We ran DFT (PBE) on Fe3Co3Ga2C (space group P4mm) and found that its mean atomic volume is 11.3 A^3/atom.
When PbCdSe2 (space group R3m) (at 2 GPa) is calculated with HSE06@PBE, the calculated min. direct gap is 2.131 eV.
When LuScTa2O8 (space group Cm) is calculated with DFT (r2SCAN) (remark: doubtful: it includes the strain energy of another functional's geometry), the E_form is -3.38 eV atom⁻¹.
When orthorhombic barium fluoride (space group Pnma) is calculated with DFT (PBE) (remark: without LO-TO splitting), the highest phonon wavenumber at q = 0 (without LO–TO splitting) is 320 cm^-1. Experimentally, BaF2 (fluorite, Fm-3m) has a highest zone-centre phonon of 240.9 cm⁻¹ (single crystal, 300 K, Raman spectroscopy).
When HfSnO4 (space group Cmmm) is calculated with DFT (PBE), the calculated energy gap is 2.43 eV.
We ran DFT-LDA on Li6CuZn (space group P-6m2) and found that its mean atomic volume is 14.3 A^3/atom.
When trigonal W4S3Se5 (space group P3m1) (-2% (0001) biaxial strain) is calculated with PBE+D3(BJ), the out-of-plane strain normal to (0001) is 0.741 %.
When tetragonal Li4NbO4 (lithium niobium oxide) (space group I4/m) (+1% (001) biaxial strain) is calculated with DFT (PBEsol), the mean atomic volume is 10.7 A^3/atom.